Simulation summary

[HSE06] Mg2MnSbO6 (space group P1): calculated smallest direct band-gap energy Eg,dir = 2.95 eV, calculated band gap in the presence of spin-orbit coupling = 2.93 eV
[HSE06] Na2AgP2O7 (space group C2/c, monoclinic): calculated smallest direct band-gap energy Eg,dir = 2.34 eV
[HSE06] PtHI (space group Ama2, orthorhombic): calculated smallest direct band-gap energy Eg,dir = 2.33 eV, calculated band gap in the presence of spin-orbit coupling = 1.72 eV, calculated spin-orbit-corrected direct band-gap energy = 2.05 eV
[HSE06] C10H12IN3O (space group P-1, triclinic): calculated smallest direct band-gap energy Eg,dir = 3.36 eV, calculated band gap in the presence of spin-orbit coupling = 3.11 eV, calculated spin-orbit-corrected direct band-gap energy = 3.13 eV
[HSE06] fluorine (space group Cmce, orthorhombic): calculated smallest direct band-gap energy Eg,dir = 6.19 eV, calculated band gap in the presence of spin-orbit coupling = 6.19 eV
[HSE06] ScSi4B18C (space group C2/m, monoclinic): calculated smallest direct band-gap energy Eg,dir = 1.74 eV, calculated band gap in the presence of spin-orbit coupling = 1.64 eV
[HSE06] Li7N2At (space group R3m, rhombohedral): calculated smallest direct band-gap energy Eg,dir = 2.44 eV, calculated band gap in the presence of spin-orbit coupling = 2.28 eV, calculated spin-orbit-corrected direct band-gap energy = 2.28 eV
[HSE06] YVO3 (space group P63cm, hexagonal): calculated smallest direct band-gap energy Eg,dir = 2.34 eV [lab value: YVO3 (orthorhombic perovskite, G-type spin and C-type orbital order, Pnma): band gap 1.5 eV (single crystal, 10 K, reflectivity with Kramers-Kronig analysis)]
[HSE06] LiMgBr3 (space group C2/m, monoclinic): calculated smallest direct band-gap energy Eg,dir = 5.57 eV, calculated band gap in the presence of spin-orbit coupling = 5.40 eV, calculated spin-orbit-corrected direct band-gap energy = 5.40 eV
[HSE06] C14H8S2 (space group P21/c, monoclinic): calculated smallest direct band-gap energy Eg,dir = 3.37 eV, calculated band gap in the presence of spin-orbit coupling = 3.37 eV [lab value: optical gap 3.25 eV (powder, absorption edge in diffuse reflectance)]
[HSE06] C10H8FNO4 (space group P-1): calculated smallest direct band-gap energy Eg,dir = 2.48 eV, calculated band gap in the presence of spin-orbit coupling = 2.40 eV
[HSE06] Li3(N2H4)(BH4)3 (space group P21, monoclinic): calculated smallest direct band-gap energy Eg,dir = 7.69 eV, calculated band gap in the presence of spin-orbit coupling = 7.57 eV
[r²SCAN] Li3UN3 (space group Pm-3m, cubic): calculated smallest direct band-gap energy Eg,dir = 0.31 eV, calculated band gap in the presence of spin-orbit coupling = 0.17 eV
[HSE06] Mg2AlSbO6 (space group R3, rhombohedral): calculated smallest direct band-gap energy Eg,dir = 5.31 eV, calculated band gap in the presence of spin-orbit coupling = 5.19 eV, calculated spin-orbit-corrected direct band-gap energy = 5.30 eV
[HSE06] Rb5AuP2 (space group P63/mmc, hexagonal): calculated smallest direct band-gap energy Eg,dir = 1.08 eV, calculated band gap in the presence of spin-orbit coupling = 0.87 eV, calculated spin-orbit-corrected direct band-gap energy = 1.01 eV
[r2SCAN+rVV10] C13H9ClN2O4 (space group P-1, triclinic): calculated smallest direct band-gap energy Eg,dir = 2.43 eV
[HSE06] C10H7ClN4O7 (space group P-1): calculated smallest direct band-gap energy Eg,dir = 3.77 eV, calculated band gap in the presence of spin-orbit coupling = 3.72 eV
[r²SCAN] YAgHfS4 (space group Imma): calculated smallest direct band-gap energy Eg,dir = 1.08 eV, calculated band gap in the presence of spin-orbit coupling = 1.07 eV
[r²SCAN] CaAg2TiS4 (space group I-42m, tetragonal): calculated smallest direct band-gap energy Eg,dir = 1.69 eV
[r2SCAN+rVV10] RbCdGeP2 (space group P-1, triclinic): calculated smallest direct band-gap energy Eg,dir = 1.42 eV
[HSE06] indium monotelluride (space group C2/m, monoclinic): calculated smallest direct band-gap energy Eg,dir = 1.38 eV, calculated band gap in the presence of spin-orbit coupling = 1.29 eV, calculated spin-orbit-corrected direct band-gap energy = 1.29 eV [lab value: InTe (tetragonal TlSe-type, I4/mcm): band gap 0.4 eV (77 K, scanning tunnelling spectroscopy)]
[HSE06] AgPuBr5 (space group C2/c, monoclinic): calculated smallest direct band-gap energy Eg,dir = 1.30 eV
[HSE06] PdSi3As2 (space group P1, triclinic): calculated smallest direct band-gap energy Eg,dir = 0.64 eV, calculated band gap in the presence of spin-orbit coupling = 0.09 eV, calculated spin-orbit-corrected direct band-gap energy = 0.62 eV
[HSE06] PI3 (space group P-31m): calculated smallest direct band-gap energy Eg,dir = 2.33 eV, calculated band gap in the presence of spin-orbit coupling = 2.01 eV, calculated spin-orbit-corrected direct band-gap energy = 2.09 eV
[r²SCAN] cesium hexafluoroiodate(V) (space group R-3, rhombohedral): calculated smallest direct band-gap energy Eg,dir = 4.41 eV, calculated band gap in the presence of spin-orbit coupling = 3.99 eV
[HSE06] Fr5Ce2F12 (space group C2/m, monoclinic): calculated smallest direct band-gap energy Eg,dir = 0.16 eV
[r2SCAN+rVV10] C12H10CuN4O11 (space group P-1, triclinic): calculated smallest direct band-gap energy Eg,dir = 1.85 eV
[HSE06] hydrogen chloride phase III: calculated smallest direct band-gap energy Eg,dir = 7.27 eV, calculated band gap in the presence of spin-orbit coupling = 7.27 eV
[HSE06] C4H7ON (space group P-1, triclinic): calculated smallest direct band-gap energy Eg,dir = 6.44 eV, calculated band gap in the presence of spin-orbit coupling = 6.40 eV
[r²SCAN] YRuF6 (space group R-3, rhombohedral): calculated smallest direct band-gap energy Eg,dir = 0.89 eV
[HSE06] NaBaLaH6 (space group P3, trigonal): calculated smallest direct band-gap energy Eg,dir = 4.14 eV, calculated band gap in the presence of spin-orbit coupling = 3.52 eV, calculated spin-orbit-corrected direct band-gap energy = 4.03 eV
[r2SCAN+U] ScCrNbO6 (space group P-31c): calculated smallest direct band-gap energy Eg,dir = 0.54 eV